Simulation summary

At the DFT-PBE level, Cu2InAlO4 [C2/m] shows a V/N of 12.3 Å³/atom.

At the DFT-PBEsol level, orthorhombic WMoO₆ [Amm2, no. 38] shows a V/N of 14.0 Å³/atom.

At the DFT-r2SCAN level, K2TaNbO6 [P4/mmm] shows a V/N of 12.9 Å³/atom.

According to PET-OMAD-S+D3(BJ) (machine-learned potential), 2H-CdI₂ has a V/N of 32.2 Å³/atom. As measured, CdI2 (P3m1) has a volume of 35.47 Å³/atom (diffraction).

According to DFT (LDA), trigonal Ta₆CN₂ [P312, no. 149] has a V/N of 13.1 Å³/atom.

According to EAM (force field), MoW2Al [Imm2] has a V/N of 16.3 Å³/atom.

According to SevenNet-0+D3(BJ) (machine-learned potential), tetragonal GaAlN₂ [P4/mmm, no. 123] has a V/N of 8.8 Å³/atom.

According to SevenNet-l3i5 (machine-learned potential), epsilon-AuSn₂ has a V/N of 25.7 Å³/atom. When it is measured, the volume is 23.88 Å³/atom (diffraction).

According to MACE-MPA-0 (machine-learned potential), orthorhombic Zn₂SeTe [Pmn2₁, no. 31] has a V/N of 26.6 Å³/atom.

At the DFT-PBEsol level, hexagonal CdS shows a V/N of 24.8 Å³/atom. Experimentally, it has a volume of 25.12 Å³/atom (diffraction).

At the SevenNet-0 (machine-learned potential) level, tetragonal Sr₂ZrTiO₆ [P4mm, no. 99] shows a V/N of 13.8 Å³/atom.

According to DFT-r2SCAN, LaGa2 [Imma] has a V/N of 22.9 Å³/atom. In the lab, LaGa2 (P6/mmm) shows a volume of 23.72 Å³/atom (293 K, diffraction).